Computed values

formula & space group & functional & elastic constant C33 [GPa] & elastic constant C44 [GPa] & elastic constant C66 [GPa] & experiment \\
\hline
K2Mg(CO3)2 & #166 & SCAN & 67.9 & 2.0 & 67.7 & - \\
SrIn2As2 & #194 & optB86b-vdW & 85.9 & 27.2 & 30.9 & - \\
CsCl-type TiFe & - & vdW-DF3-opt2 & 405 & 75.8 & 75.8 & C44 = 74.9 GPa (B2 (CsCl type), ultrasonic resonance and velocity) \\
hcp Re & P63/mmc & PBE0 & 781 & 142 & 235 & C33 = 683 GPa (hcp), C44 = 162.5 GPa (single crystal, 300 K), C66 = 171.4 GPa (hexagonal, single crystal, 298 K) \\